Computed values

At the AMSET, without screening, in r²SCAN with spin-orbit coupling level, Ag₄BaSe₃ in Cmcm (temperature: 600, carriers: holes, doping: 19) shows a mobility of holes at 600 K by AMSET of 14 cm²/(V s), a Seebeck coefficient with 10¹⁹ holes per cm³ at 600 K by AMSET of 310 μV/K and a peak power factor with holes at 600 K by AMSET of 3.4 μW/(cm K²).
According to r²SCAN, Zr₂Hf₃Si₄ in P4₁2₁2 has a mean linear thermal expansion at 300 K in the full quasi-harmonic approximation by r2SCAN of 7.7 10⁻⁶/K, a share of the positive part of the expansion at 300 K that modes with a negative Grüneisen parameter cancel, by r2SCAN of 0.00 % and a mismatch between 21 × 10⁻⁶/K and the mean linear thermal expansion at 300 K by r2SCAN of 13.5 10⁻⁶/K.
At the r²SCAN level, Pt₃Ho in Pm3̄m (remark: 4f levels left out) shows a calculated band gap of 0.0 eV.
At the DFT-LDA level, MnP-type rhodium monoarsenide shows a net magnetic moment of 0.0 μB/atom.
At the PBEsol, with the gap widened to HSE06's level, tetraarsenic pentasulfide in P2₁/m shows an electronic permittivity with the gap widened to HSE06's of 5.7 and a static permittivity with the gap widened to HSE06's of 7.1.
According to r²SCAN, the Co₅Mn₆Ge(011̄4) surface in P3m1 has a surface energy of 2.2 J/m2.
According to r²SCAN+rVV10, aluminum monosulfide in P6₃/mmc has a volume of 22 Å³/atom.
According to r²SCANh, Mg₃SrSiN₄ in I4₁/a has a formation energy of -1.2 eV/atom.
According to r²SCAN+U, Bi2MnPdO6 in C2/c (remark: the magnetic order is undecided) has a net magnetic moment of 0.5 μB/atom.
In experiments on Pb2CrO5 (C2/m), the volume is 16.27 Å³/atom (293 K, diffraction) and the formation enthalpy is -1.518 eV/atom (298.15 K, acid solution calorimetry). According to DFT-LDA, Pb2CrO5 in C2/m (compare: mixture) has a volume in LDA of 15.14 Å³ per atom and a formation energy in LDA of -1.774 eV per atom.
According to r²SCAN+rVV10, InBi₄Se₇ in P3̄m1 has a lowest plasma frequency of any direction of 0.62 eV, a highest plasma frequency of any direction of 1.80 eV, a plasma frequency along a of 1.80 eV, a plasma frequency along b of 1.80 eV, a plasma frequency along c of 0.62 eV and a root-mean-square Fermi velocity of 1.87 10⁵ m/s.
According to r²SCAN, InFe₇N₂ in Fm3̄m has a density of 7.78 g/cm³, an energy above competing phases of 80 meV/atom, a cohesive energy of 4.46 eV/atom and a states at Fermi level of 0.68 per eV per atom.
At the r²SCAN level, ZrLu₂O₅ in C2/m (remark: with a line 70% as strong at 342 cm⁻¹) shows a strongest Raman line between 120 and 400 cm⁻¹ of 184 cm⁻¹.
At the HSE level, SnZn₂GeN₄ in Pmn2₁ shows a calculated band gap of 2.0 eV.
According to r²SCAN, the Cu₃Se₂S(130) surface in Cmcm has a work function of 5.4 eV.
Experimentally, YSb (Fm-3m) has a density of 5.97 g/cm³ (cubic) and a cohesive energy of 911 kJ/mol (heats of formation). At the r²SCAN level, B1 yttrium antimonide shows a density of 5.85 g/cm³, an energy above competing phases of -307 meV/atom, a cohesive energy of 4.73 eV/atom and a states at Fermi level of 0.11 per eV per atom.